Simulation summary

- LiTaTeO6 [Imma]: r²SCAN+D3(BJ)-ATM V/N 14.8 Å^3/atom
- Lu2Sc3N5 [Immm]: PBEsol V/N 11.9 Å^3/atom
- NaCaNiF6 [P-31c]: PBE+U V/N 13.7 Å^3/atom
- Cd4SeTe3 [C2/m]: r2SCAN V/N 27.0 Å^3/atom
- In4GaP2As3 [R3m], +0.5% biaxial strain in the (11-20) plane: PBEsol V/N 26.1 Å^3/atom
- Hf2WSiO8 [I-4m2]: PBE V/N 12.0 Å^3/atom
- MoSeS [P-3m1], +3.6% biaxial strain in the (0001) plane: PET-MAD-S 1.6+D3(BJ) (machine-learned potential) V/N 20.5 Å^3/atom
- SnPtS3Se [P3m1]: vdW-DF-C09 V/N 21.2 Å^3/atom
- Ge3Si3N8 [P-6], +2% uniaxial strain along [0001]: PBE V/N 11.9 Å^3/atom
- Al3PAs2 [I-4m2]: r2SCAN V/N 22.0 Å^3/atom
- ZrNbC2 [R-3m]: r2SCAN V/N 12.1 Å^3/atom
- hexagonal CdTe, started as Cmc21: MACE-MPA-0 (machine-learned potential) V/N 36.9 Å^3/atom; vs experiment: CdTe (F-43m): volume = 34.01 Å³/atom (diffraction)
- Sm2Mn6Fe11C3 [R-3m]: PBE V/N 12.3 Å^3/atom
- LiZnN [P4/nmm]: PET-OMat-S (machine-learned potential) V/N 10.5 Å^3/atom; vs experiment: LiZnN (F-43m): volume = 9.67 Å³/atom (diffraction)
- Fe3PtCo [P4mm]: PBEsol V/N 12.0 Å^3/atom
- KLaHf2O6 [I-42m], -1.5% uniaxial strain along [001]: PBEsol V/N 13.4 Å^3/atom